The (001) surface of V6Mo2Mn (C2/m) (18.9 Å film) was studied in DFT-r2SCAN, where its E_surf equals 3.2 J m⁻². An Au_i^{0} center in triclinic AuI4O12Rb (P1) (36-atom host supercell) was studied in HISS, where its computed widest DOS gap near the Fermi level E_F equals 2.821 eV, its computed HOMO-LUMO energy gap ΔE_HL equals 2.821 eV, its net spin magnetic moment per cell equals 1 μ_B and its max. atomic spin moment m_s equals 0.613 μ_B. As measured, undoped AuI4O12Rb (C2) has a band gap of 2.5 eV. Within DFT (LDA), a Te_Sb center in tetragonal Ba4BiOSb (I4mm) (1/5 substitution) (remark: doubtful: it includes the strain energy of another functional's geometry) is found to have an energy of substitution of -0.8 eV. Within DFT-r2SCAN, an O_F center (site 2 of 4) in monoclinic BaF8Fe2 (C2) (1/24 substitution) is found to have a net spin magnetic moment per cell of 1 μ_B and a max. atomic spin moment m_s of 4.111 μ_B. Within HSE03, monoclinic Cl2HgO2Pb2(110) (C2/m) (film thickness 3.7 Å) is found to have a computed minimum direct energy gap of 4.065 eV. Within HSE12, monoclinic ordered Bi2Se0.5Te2.5 (C2/m) (remark: doubtful: the gap is so narrow that the bands may be crossed or inverted) is found to have a computed minimum direct energy gap of 0.433 eV. Within DFT-r2SCAN, LiCd2GaS4 (I-42m) is found to have a second-order elastic constant C33 of 67.97 GPa, a second-order elastic constant C44 of 30.03 GPa, a ν (Hill average) of 0.334, a polycrystalline longitudinal sound velocity of 4.491 km s⁻¹, an aggregate shear-wave velocity V_S of 2.240 km s⁻¹ and a Debye temperature from elastic wave velocities of 264.0 K. Within DFT (LDA), rock-salt AgCl(001) (film thickness 10.9 Å) is found to have an EA of 5.0 eV. When AgCl (Fm-3m) is measured, the electron affinity is 3 eV. Within PET-OMAD-S (machine-learned potential), a V_Y^{0} center (site 1 of 2) in monoclinic As4CaHfY2 (P2/m) (32-atom cell, chemical potentials of the pure elements) is found to have a defect formation enthalpy ΔH_f of 5.6 eV. orthorhombic InMg5Pt6(001) (Immm) (film thickness 6.3 Å) was studied in optPBE-vdW, where its electron work function equals 4.5 eV. tetragonal Ge3Np (P4/mmm) was studied in DFT-PBEsol, where its density of states within about 0.4 eV of the Fermi energy equals 1.369 states/eV per atom and its max. atomic spin moment m_s equals 2.956 μ_B. A S_Se^{0} center in hexagonal MgPbSSe (P-6m2) (32-atom cell, chemical potentials of the pure elements) was studied in rSCAN (remark: doubtful: it includes the strain energy of another functional's geometry), where its defect formation enthalpy ΔH_f equals -0.2 eV. Mg4La4Bi3SbO2 (Amm2) was studied in DFT (LDA), where its density of states within about 0.4 eV of the Fermi energy equals 0.483 states/eV per atom. Within DFT-HSE06, hexagonal Cu3Mg3Y(0001) (P6_3/m) (film thickness 10.9 Å) is found to have a density of states within about 0.2 eV of the Fermi energy of 0.428 states/eV per atom. cubic Cu7P (Fm-3m) was studied in WC, where its density of states within about 0.4 eV of the Fermi energy equals 0.284 states/eV per atom. Within BEEF-vdW, orthorhombic CN4TiW4 (Amm2) is found to have a density of states within about 0.4 eV of the Fermi energy of 0.348 states/eV per atom. Within DFT-PBEsol, MgAgAs-type ErNiSb(110) (film thickness 6.6 Å) is found to have a magnetization M of 1.0 μB/atom. Within DFT-r2SCAN, a Ni_Co center in monoclinic C2Ca2CoN2 (C2/c) (1/4 substitution) is found to have an energy of substitution of 0.3 eV. Within r2SCAN+rVV10, tetragonal Co4Ti5W(110) (P4/mmm) (film thickness 4.3 Å) is found to have an electron work function of 4.2 eV. A S_P center (site 1 of 2) in tetragonal Ir2LaO2P2Y (P4mm) (1/8 substitution) was studied in DFT-r2SCAN, where its energy of substitution equals 0.8 eV. Within HSE12s, the (100) surface of Ga2BN3 (Imm2) (5.9 Å film) is found to have a computed minimum direct energy gap of 3.582 eV. A neutral Ga vacancy (14-fold site) in YCo4Ga8 (I4/mmm) (26-atom cell) was studied in DFT-PBEsol, where its density of states within about 0.4 eV of the Fermi energy equals 0.714 states/eV per atom. A neutral Te-on-Sb antisite in Na2ScSbTe4 (P2/m) (32-atom cell, from the pure elements) was studied in PET-OMAD-S (machine-learned potential), where its defect formation enthalpy ΔH_f equals 0.8 eV. tetragonal Pt4Rh4W (I4/mmm) was studied in DFT-PBEsol, where its density of states within about 0.2 eV of the Fermi energy equals 0.943 states/eV per atom, its arithmetic mean of the Voigt and Reuss shear moduli equals 148.6 GPa, its modulus of elasticity (Hill average) equals 383.1 GPa, its second-order elastic constant C11 equals 520.3 GPa, its second-order elastic constant C12 equals 158.0 GPa and its second-order elastic constant C13 equals 231.7 GPa.